Simulation summary

With r2SCAN, we obtain for tetragonal Nb₂SiBAs₂ in P4̄m2, #115 a compression modulus of 172 GPa.
Calculations on Zr2As in P4/nmm with r2SCAN+rVV10 yield a density of 6.65 g/cm³, a crystal binding energy relative to isolated atoms of 5.79 eV/atom and a density of states at the Fermi energy of 0.853 per eV per atom.
Calculations on triclinic ordered In₁.₂₅Al₀.₇₅Te₃ in P1, #1 (carriers: holes) with HSE06 yield a mh* in the lightest direction (HSE06) of 0.24 m₀, a largest principal hole effective mass (HSE06) of 1.78 m₀, an assured hole density-of-states effective mass (HSE06) of 0.58 m₀, a HSE06 hole complexity factor of 1.2, an assured hole Fermi surface complexity factor (HSE06) of 1.2 and a smallest HSE06 direct gap between the top two valence bands near the band edge of 0.29 eV.
With r2SCAN, we obtain for orthorhombic LiNiN in Pmc2₁, #26 a shear modulus G of 33 GPa and an elastic modulus of 86 GPa.
Calculations on rhombohedral LiNi₅Zn₂GeAs in R3m, #160 with r2SCAN+rVV10 yield a net magnetic moment μ of 0.00 μB per atom.
With r2SCAN, we obtain for M'-yttrium tantalate in P2/c, #13 a density of 7.52 g/cm³, a formation energy ΔEcp relative to the most competing phases of -65 meV atom⁻¹ and a crystal binding energy relative to isolated atoms of 7.44 eV/atom. When YTaO4 (M' monoclinic, P2/c) is measured, the density is 7.55 g/cm³ (lightly doped phosphor).
With HSE06, as a correction to r2SCAN+rVV10, we obtain for a (0 0 1)-oriented monoclinic AsP₃S₆ surface in P2₁/m, #11 (remark: about 0.5 eV less on a face of like energy) a HSE06 depth of the valence band maximum below the vacuum level of 6.19 eV and an EA (HSE06) of 3.15 eV.
Calculations on tetragonal Er₂Mg₂Ru in I4/mmm, #139 with r2SCAN yield a compression modulus of 57 GPa.
Calculations on trigonal Bi₃Ga₂IrO₉ in P3̄, #147 with QSGW yield a theoretical energy gap of 2.95 eV.
Calculations on monoclinic NaGeSiN₃ in P2₁, #4 with r2SCAN+rVV10 yield a compression modulus of 177 GPa.
Calculations on the (130) surface of Cd3Al2Si3P8 in Pc with r2SCAN+rVV10 (remark: may be polar) yield a surface energy σ of 0.91 J m⁻².
Calculations on monoclinic CsBiTe₂ in C2/c, #15 with the RPA on formation and cohesion (on r2SCAN's orbitals) yield a ΔEf^RPA of -0.63 eV/atom.
With r2SCAN, we obtain for monoclinic NaAgAl₂F₈ in P2₁/m, #11 a theoretical energy gap of 3.68 eV.
With r2SCAN, we obtain for cubic YRh₂In in Fm3̄m, #225 a volume per atom of 18.0 Å^3/atom.
Calculations on tetragonal YTi₁₇Ir₁₈ in P4/mmm, #123 with r2SCAN yield a heat of formation of -0.92 eV/atom.
Calculations on a (0 0 1)-oriented tetragonal Zr₃Te₂ surface in I4/mmm, #139 with r2SCAN yield an E_vac − EF of 4.17 eV.
With HSE06, we obtain for tetragonal Ni₂Cu₂Zn₃Sn in P4̄m2, #115 a heat of formation of -0.15 eV/atom.
Calculations on hexagonal W₉Au₃C₈ in P6̄m2, #187 with r2SCAN yield a density of 16.55 g/cm³, a formation energy ΔEcp relative to the most competing phases of 35 meV atom⁻¹, a crystal binding energy relative to isolated atoms of 7.25 eV/atom and a density of states at the Fermi energy of 0.15 per eV per atom.
With r2SCAN, we obtain for cubic MgPd₃B in Pm3̄m, #221 a net magnetic moment μ of 0.00 μB per atom.
With HSE06, we obtain for Cs2LuYSi2S8 in P21 a theoretical energy gap of 3.99 eV.
Calculations on orthorhombic Co₅Ga₂C in Cmmm, #65 with r2SCAN yield a compression modulus of 181 GPa.
With r2SCAN, we obtain for a neutral N vacancy in CoV3N4 in P63/mmc (N-rich) a formation enthalpy of 2.08 eV.
Calculations on rhombohedral Tm₃Bi₁₃O₂₄ in R3, #146 with HSE06 (remark: 4f levels left out) yield a theoretical min. direct gap of 3.57 eV.
With r2SCAN, we obtain for hexagonal CoNiSi in P6₃/mmc, #194 a heat of formation of -0.39 eV/atom.
With r2SCAN+rVV10, we obtain for cubic LiRhZnGe in F4̄3m, #216 a density of 7.76 g/cm³, a formation energy ΔEcp relative to the most competing phases of 45 meV atom⁻¹, a crystal binding energy relative to isolated atoms of 3.73 eV/atom and a density of states at the Fermi energy of 0.37 per eV per atom.
With r2SCAN, we obtain for a neutral missing nitrogen atom in orthorhombic ZrMo₂N₄ in Pbcn, #60 (nitrogen chemical potential at its upper limit) a formation enthalpy of 3.01 eV.
Calculations on monoclinic Cu₂CdGeSe₃S in Cm, #8 with r2SCAN yield a volume per atom of 22.2 Å^3/atom.
With HSE06, we obtain for CuAlO2 in P41212 a net magnetic moment μ of 0.00 μB per atom.
With r2SCAN, we obtain for HfW2Mo9N6 in Imm2 a net magnetic moment μ of 0.00 μB per atom.
With r2SCAN+rVV10, we obtain for KGaTe2 in I4/mcm a shear modulus G of 15 GPa and an elastic modulus of 38 GPa.
With r2SCAN, we obtain for hexagonal V₃Re₄N₅ in P6̄m2, #187 a density of 13.43 g/cm³, a formation energy ΔEcp relative to the most competing phases of 2 meV atom⁻¹, a crystal binding energy relative to isolated atoms of 6.41 eV/atom and a density of states at the Fermi energy of 0.22 per eV per atom.
Calculations on KNaTe in Pnma with r2SCAN+rVV10 yield a volume per atom of 33.2 Å^3/atom. Experimentally, it has a volume of 33.78 Å³/atom (diffraction).